DFT results

| Compound | Symmetry | System | Theory | Result | experiment |
|---|---|---|---|---|---|
| elemental magnesium | No. 139 | - | PET-OMAD-S (machine-learned potential) | second-order elastic constant C$_{11}$ 31.60 GPa; second-order elastic constant C$_{12}$ 36.29 GPa; second-order elastic constant C$_{13}$ 33.92 GPa; second-order elastic constant C$_{33}$ 37.49 GPa; second-order elastic constant C$_{44}$ 31.42 GPa | - |
| Cl$_3$CsCu$_2$ | No. 63 | ε$_{biax}$ = +3% in the (001) plane | PBEsol | volume per atom 26.5 Å³ per atom | unstrained Cl3CsCu2 (Cmcm): volume 26.35 Å³/atom (diffraction) |